Sn₃Te₂Se (Pnma, #62)
functional: DFT-HSE06
computed min. direct gap: 0.85 eV

SiO₂ (R32, #155)
functional: DFT-HSE06
computed min. direct gap: 7.48 eV
experiment: SiO2 (P42/mnm): optical gap 8.75 eV (single crystal, 290 K, optical absorption threshold)

TlYTe₂ (R3̄m, #166)
functional: DFT-HSE06
computed min. direct gap: 1.92 eV
computed electronic band gap E_g with SOC included: 0.90 eV

SrCu₁₀O₆ (C222, #21)
functional: r²SCAN+U
computed min. direct gap: 0.94 eV